{"compound": "Ru₃NbO₈", "space_group": "Cmmm", "system": "ε_[100] = -3%, uniaxial", "method": "DFT-LDA", "average DOS within approximately ±0.4 eV of the Fermi level [states/eV per atom]": 0.584}
{"compound": "wurtzite InP", "method": "DFT (PBE)", "calculated bandgap energy [eV]": 0.50, "experiment": "InP (P63mc): band gap 1.42 eV (nanostructure, 300 K, photoluminescence)"}
{"compound": "ReWS₃Se", "space_group": "P3m1", "method": "rSCAN", "net magnetization [μB/atom]": 0.13}
{"compound": "GaSc₄YN₆", "space_group": "P4mm", "method": "DFT (PBEsol)", "a-axis length [Å]": 3.189, "c lattice constant [Å]": 13.68, "density ρ [g/cm³]": 5.043, "nearest-neighbor distance averaged over all atoms [Å]": 2.156, "shortest Ga–neighbor distance in the first coordination shell [Å]": 2.027, "first-shell Ga bond distance (max.) [Å]": 2.258}
{"compound": "hexagonal LaCl₃", "space_group": "P6₃/m", "method": "DFT (PBEsol)", "lowest zone-center optical phonon frequency (negative if imaginary) [cm^-1]": 83.53, "mean electronic dielectric constant ε∞": 3.921, "direction-averaged n(0)": 1.980, "birefringence (ne − no)": 0.091, "experiment": "electronic permittivity 3.71 (hexagonal, single crystal, along c, IR reststrahlen reflection fit), refractive index 1.9 (hexagonal)"}
{"compound": "ZrPbO₃", "space_group": "P4mm", "method": "r²SCANh", "calculated bandgap energy [eV]": 3.26}
{"compound": "Nb3Si", "space_group": "Pm-3m", "method": "DFT (PBEsol)", "V/N [Å^3/atom]": 16.3, "experiment": "volume 18.79 Å³/atom (diffraction)"}
{"compound": "Ta₂CSi", "space_group": "R3̄m", "method": "DFT-LDA", "average DOS within approximately ±0.2 eV of the Fermi level [states/eV per atom]": 0.645, "avg. Fermi velocity vF [10⁵ m/s]": 5.250}